Simulation summary

DFT-LDA predicts that Zr3SSe3Te2 (P3m1, #156) (+1.2% biaxial strain in the (0001) plane) has an electronic density of states near the Fermi level (within about 0.2 eV) of 0.234 states/eV per atom.
GGA-PBEsol gives Ga5AlB2N8 (P3m1) (at 3 GPa) a V/N of 9.8 Å3/atom.
GGA-PBEsol predicts that AgRhSi2 (P21/m) has a V/N of 15.2 Å3/atom.
rev-vdW-DF2 predicts that ordered In0.25Al0.75S (P63mc, #186) (+3% biaxial strain in the (0001) plane, other dimensions held) (remark: doubtful: two programs disagree under rev-vdW-DF2) has a ΔE vs. the undeformed cell of 15.18 meV atom⁻¹.
GGA-PBEsol gives SnNi3Pt4 (I4/mmm, #139) (spins ferromagnetic) a C12 of 186.3 GPa, a C13 of 200.8 GPa, a C33 of 288.2 GPa, a C44 of 95.89 GPa, a Hill-averaged Poisson ratio of 0.351 and a longitudinal wave speed cL in a polycrystal of 4.576 km s⁻¹.
SCAN+rVV10 predicts that MoCrSi3C5 (R3m, #160) (remark: doubtful: it includes the strain energy of another functional's geometry) has a heat of formation of 0.11 eV atom⁻¹.
HSE gives ordered BaSi0.25Ge0.75 (Cm, #8) (-0.8% uniaxial strain along [010]) an electronic density of states near the Fermi level (within about 0.2 eV) of 0.215 states/eV per atom, a ΔE vs. the undeformed cell of 0.387 meV atom⁻¹ and a stress along the uniaxial loading direction (positive for tension) of -0.487 GPa.
PET-OMat-S+D3(BJ) (machine-learned potential) gives ZrSn2S4Se2 (Cm) (+2.4% uniaxial strain along [010], other dimensions held) a ΔE vs. the undeformed cell of 4.692 meV atom⁻¹ and a stress along the uniaxial loading direction (positive for tension) of 2.617 GPa.
BEEF-vdW gives V2CrCN2 (Fmmm, #69) (+0.5% biaxial strain in the (001) plane) a total magnetic moment per atom of 0.00 Bohr magnetons per atom.
OFR2 predicts that ordered YTa0.5Nb0.5O4 (P2, #3) has a directionally averaged hole effective mass (harmonic mean) of 1.798 m_0 and a median optical transition energy of 8.213 eV.
HSEsol gives Al3Ag3Co2 (P4/mmm, #123) (at 5 GPa) an electronic density of states near the Fermi level (within about 0.2 eV) of 0.257 states/eV per atom, a spin polarization near the Fermi level of -14.38 % and a largest local magnetic moment (spin contribution) of 1.502 μB.
GGA-PBEsol predicts that Al3Ru5 (Cmmm, #65) (remark: not the ground state) has a heat of formation of -0.35 eV atom⁻¹.
BEEF-vdW gives AgAu5In4Sb4 (P-1) (at 3 GPa) a V/N of 24.7 Å3/atom.
PET-MAD-S 1.6 (machine-learned potential) predicts that Zn6HgS7 (R3m, #160) has a K0 of 71 GPa.
GGA-PBEsol predicts that CdSiP2 (I-42d) (+1.5% biaxial strain in the (001) plane, other dimensions held) has a directionally averaged hole effective mass (harmonic mean) of 0.251 m_0, a ΔE vs. the undeformed cell of 4.914 meV atom⁻¹ and an average of the two in-plane principal stresses (tension taken as positive) of 2.591 GPa. As measured, unstrained CdSiP2 (chalcopyrite, I-42d) has a hole mass of 0.7 m_e.
HSE predicts that Al5Ag3 (Cm, #8) (-1% biaxial strain in the (001) plane) has a V/N of 16.5 Å3/atom.
HSE06+D3 gives C6H2Ga2Cl2O4 (P-1, #2) a calculated band gap Eg of 2.39 eV.
GGA-PBEsol predicts that HfZrTi2Pd4Cu4Al4 (I-42m) has an electronic density of states near the Fermi level (within about 0.4 eV) of 0.449 states/eV per atom.
GGA-PBEsol predicts that ordered Hf0.5Zr0.5Si (P4/mmm, #123) (+3% uniaxial strain along [100], other dimensions held) has an electronic density of states near the Fermi level (within about 0.2 eV) of 0.255 states/eV per atom, a mean Fermi velocity ⟨vF⟩ of 3.820 10⁵ m/s, a ΔE vs. the undeformed cell of 9.668 meV atom⁻¹ and a stress along the uniaxial loading direction (positive for tension) of 5.132 GPa.
HSE06+D3 gives cinnabar (HgS) (P3221, #154) a calculated direct gap Eg,dir of 2.614 eV and a directionally averaged hole effective mass (harmonic mean) of 1.198 m_0. Measurements on it find a band gap of 2.0 eV (red form).
DFT-LDA predicts that In3NaAs2Se2 (P-4m2, #115) (on the lattice of CuIn3As2Se2) has a directionally averaged hole effective mass (harmonic mean) of 0.201 m_0.
optB88-vdW gives ordered YAuSi0.25Ge0.75 (Cm, #8) (+2.4% biaxial strain in the (010) plane, other dimensions held) an electronic density of states near the Fermi level (within about 0.4 eV) of 0.433 states/eV per atom.
rev-vdW-DF2 gives orthorhombic SiSe2 (-3% biaxial strain in the (001) plane) (remark: without LO-TO splitting) a highest phonon wavenumber at q = 0 (without LO–TO splitting) of 482 cm-1. Measurements on unstrained SiSe2 (bulk chain structure of edge-sharing tetrahedra, Ibam) find a highest zone-centre phonon of 515 cm⁻¹ (Raman).
PET-OMat-S (machine-learned potential) gives AlRu3YSb (P-6m2, #187) a heat of formation of -0.29 eV atom⁻¹.